[r²SCAN+U] CaMn2O8Sr3 [P4mm]: maximum atomic magnetic moment μ_max = 2.53 μB, magnetization = 0.00 T, energy gain of the FM state over the most stable alternative spin configuration = -59 meV per magnetic atom
[r²SCAN+U] KNaFeGeO4 [I-4] (remark: the magnetic order is undecided): maximum atomic magnetic moment μ_max = 3.38 μB, magnetization = 0.42 T, energy gain of the FM state over the most stable alternative spin configuration = 0.0 meV per magnetic atom
[r2SCAN] AlB4Co2Fe2 [Immm]: maximum atomic magnetic moment μ_max = 1.73 μB, magnetization = 0.00 T, unsigned degree of spin polarisation at EF = 0.00 %, energy gain of the FM state over the most stable alternative spin configuration = -6.7 meV per magnetic atom
[r2SCAN] FeB-type BMn [Pnma]: maximum atomic magnetic moment μ_max = 2.15 μB, magnetization = 1.46 T, unsigned degree of spin polarisation at EF = 28 %, energy gain of the FM state over the most stable alternative spin configuration = 114 meV per magnetic atom [observed: saturation moment per atom = 0.97 μB (0 K)]
[r²SCAN+U] CrF6Li3 [P2_1/c] (remark: the magnetic order is undecided): maximum atomic magnetic moment μ_max = 2.40 μB, magnetization = 0.36 T, energy gain of the FM state over the most stable alternative spin configuration = 0.0 meV per magnetic atom
[r²SCAN+U] trirutile F6Fe2Li [P4_2nm]: maximum atomic magnetic moment μ_max = 4.08 μB, magnetization = 0.00 T, energy gain of the FM state over the most stable alternative spin configuration = -36 meV per magnetic atom
[r²SCAN+rVV10] GeMn3O14Tb4 [R-3m] (remark: 4f moments left out; the magnetic order is undecided): maximum atomic magnetic moment μ_max = 2.58 μB, magnetization = 0.43 T, energy gain of the FM state over the most stable alternative spin configuration = -2 meV per magnetic atom
[r²SCAN+U] TaMoO4 [P2/c]: maximum atomic magnetic moment μ_max = 1.75 μB, magnetization = 0.00 T, energy gain of the FM state over the most stable alternative spin configuration = -66 meV per magnetic atom
[r²SCAN+U] Al2Ca3Cr3O12 [Ia-3d] (remark: the magnetic order is undecided): maximum atomic magnetic moment μ_max = 1.53 μB, magnetization = 0.31 T, energy gain of the FM state over the most stable alternative spin configuration = 0.0 meV per magnetic atom
[r²SCAN+U] GeNiO3 [C2/c]: maximum atomic magnetic moment μ_max = 1.71 μB, magnetization = 0.00 T, energy gain of the FM state over the most stable alternative spin configuration = -4 meV per magnetic atom
[r²SCAN+U] Al8Mn3O16Zn [P-4m2] (remark: the magnetic order is undecided): maximum atomic magnetic moment μ_max = 4.02 μB, magnetization = 0.21 T, energy gain of the FM state over the most stable alternative spin configuration = -19 meV per magnetic atom
[r2SCAN] B8MnTi3 [P6/mmm]: maximum atomic magnetic moment μ_max = 2.84 μB, magnetization = 0.00 T, unsigned degree of spin polarisation at EF = 0.00 %, energy gain of the FM state over the most stable alternative spin configuration = -6 meV per magnetic atom
[r²SCAN+U] Nd3Ni2O9Ta [P2_1/c] (remark: 4f moments left out): maximum atomic magnetic moment μ_max = 1.68 μB, energy gain of the FM state over the most stable alternative spin configuration = -45 meV per magnetic atom
[r2SCAN] Al4BMo2Y [I4/mmm]: maximum atomic magnetic moment μ_max = 0.56 μB, magnetization = 0.15 T, unsigned degree of spin polarisation at EF = 8 %, energy gain of the FM state over the most stable alternative spin configuration = 9.5 meV per magnetic atom
[r²SCAN+U] mullite-type Bi2Fe4O9: maximum atomic magnetic moment μ_max = 3.95 μB, magnetization = 0.00 T, energy gain of the FM state over the most stable alternative spin configuration = -190.9 meV per magnetic atom [observed: ordered moment = 3.73 μB (single crystal, for Fe, 15 K, single-crystal neutron diffraction)]
[HSE06] perovskite CaNbO3: maximum atomic magnetic moment μ_max = 0.42 μB, magnetization = 0.00 T